Calculated properties

| Compound | Space group | Functional | Aggregate shear modulus [GPa] | Isotropic modulus of elasticity E [GPa] | Isotropic Poisson's ratio | C11 [GPa] | C12 [GPa] | C13 [GPa] | lab value |
|---|---|---|---|---|---|---|---|---|---|
| rock-salt BaO | Fm-3m | revTPSS | 36.0 | 92.8 | 0.289 | 129 | 45.6 | 45.6 | shear modulus 36 GPa (298 K), Poisson's ratio 0.282 (rock salt, 280 K, adiabatic, Hill average of single-crystal constants, ultrasonic pulse), C11 126 GPa, C12 48.1 GPa (single crystal, 293 K, ultrasonic) |
| C16 Zr2Ni | I4/mcm | optB86b-vdW | 22.2 | 62.9 | 0.418 | 173 | 130 | 94.2 | C11 154.77 GPa (single crystal, 293 K), C12 134 GPa (CuAl2 (C16) type), C13 85 GPa (CuAl2 (C16) type); Zr2Ni (I4/mcm): Young's modulus 76.82 GPa (polycrystal, film, nanoindentation) |
| rock-salt EuS | Fm-3m | r2SCAN+D3 | 42.7 | 102 | 0.199 | 151 | 9.4 | 9.4 | C11 130 GPa (ultrasonic velocity), C12 11 GPa (ultrasonic velocity) |
| rock-salt AgBr | Fm-3m | OFR2 | 10.0 | 28.1 | 0.406 | 74.0 | 37.6 | 37.6 | shear modulus 8.8 GPa, Young's modulus 24.7 GPa, Poisson's ratio 0.399, C11 56.3 GPa (bromyrite, single crystal, 299 K), C12 32.7 GPa (300 K) |
| vaesite (nickel disulphide) | - | B3LYP | 57.3 | 138 | 0.203 | 148 | 42.1 | 42.1 | - |
| NaCl-type ytterbium(II) selenide | - | r2SCAN+D3 | 46.3 | 110 | 0.190 | 160 | 9.0 | 9.0 | - |
| chalcopyrite zinc tin diarsenide | - | GGA-PBEsol | 32.4 | 82.7 | 0.274 | 88.8 | 47.0 | 46.6 | Young's modulus 98 GPa |
| KTP-type RTP | - | GGA-PBEsol | 52.7 | 131 | 0.243 | 159 | 41.3 | 47.0 | - |
| Co2O5Sr2 | No. 46 | B3LYP | 46.1 | 117 | 0.272 | 121 | 63.6 | 54.7 | - |
| strontium dinitrate | No. 205 | r2SCAN+D3 | 14.8 | 39.3 | 0.333 | 51.1 | 33.4 | 33.4 | shear modulus 11.5 GPa (293 K, Hill average of single-crystal elastic constants), Young's modulus 36 GPa (298 K, Hill average of single-crystal elastic constants), Poisson's ratio 0.302 (298 K, Hill average of single-crystal elastic constants), C11 42.5 GPa (at 293 K), C12 29.21 GPa (293 K, ultrasonic) |
| LiYF4 | I41/a | BLYP | 33.1 | 86.7 | 0.308 | 114 | 47.0 | 54.4 | shear modulus 32 GPa, Young's modulus 75 GPa, Poisson's ratio 0.31 (Voigt average of ultrasonic elastic constants), C11 121 GPa (tetragonal, single crystal, 298 K), C12 60.9 GPa (ultrasonic), C13 52.6 GPa (ultrasonic) |
| hexagonal WC | P-6m2 | rVV10 | 270 | 652 | 0.205 | 674 | 218 | 161 | shear modulus 274 GPa (δ-WC, hexagonal), Young's modulus 669 GPa (297 K), Poisson's ratio 0.22 (298 K), C11 720 GPa (single crystal, ultrasonic pulse-echo), C12 254 GPa (single crystal, ultrasonic pulse-echo), C13 267 GPa (single crystal) |